Calculated properties

Formula & Symmetry & Case & measured & Theory & Remark & Work function φ [eV] \\
\hline
W$_{2}$B$_{3}$ & Imm2 & (100)-oriented surface, 12.1 Å thick film & - & rev-vdW-DF2 & - & 5.31 \\
TaSe$_{2}$ (tantalum diselenide) & Cmce & 2D form, 1L & TaSe2 (P63/mmc): work function = 5.5 eV (film, 4 layers, in-situ ultraviolet photoemission) & rev-vdW-DF2 & - & 5.61 \\
TiNi$_{8}$ & I4/mmm & (100)-oriented surface, 14.9 Å thick film & - & PBEsol & - & 4.78 \\
WPtCu & P4/nmm & (100)-oriented surface, 4.1 Å thick film & - & PBEsol & - & 4.68 \\
Ti$_{2}$MoAl$_{3}$ & - & (100) thin film, film thickness ~8 Å, plane indexed on the ordered lattice & - & TM & - & 4.22 \\
HfNbSnS$_{6}$ & P312 & 2D form, layer count 2 & - & HSE06+D3(BJ) & doubtful: the k-mesh, or the interpolation on it, may be too coarse & 5.81 \\
Zr$_{2}$CrZn & P4/mmm & (110)-oriented surface, 9.2 Å thick film & - & r2SCAN+rVV10 & - & 4.21 \\
CsCl-type LaTl & Pm$\bar{3}$m & (110)-oriented surface, 11.1 Å thick film & - & HSE06 & - & 2.98 \\
La6ZnIn5 & Cmmm & (010) surface, 16.4 Å film & - & HSE06 & doubtful: the cells may differ in a second way, such as a distortion that only some of them made, so their differences needn't come from the stated change & 3.06 \\
Cr$_{3}$Pd$_{2}$ & - & (110) thin film, approximately 8 Å thick & - & HSE06 & - & 4.87 \\
Sc$_{4}$RhPd$_{2}$Au & R$\bar{3}$m & (10$\bar{1}$0)-oriented surface, 5.3 Å thick film & - & r2SCAN & - & 3.38 \\
RhPd & - & (0001) thin film, ~9 Å slab cut parallel to {0001} of the hexagonal parent structure, with Au occupying the outermost Pd sites & - & r2SCAN & - & 5.14 \\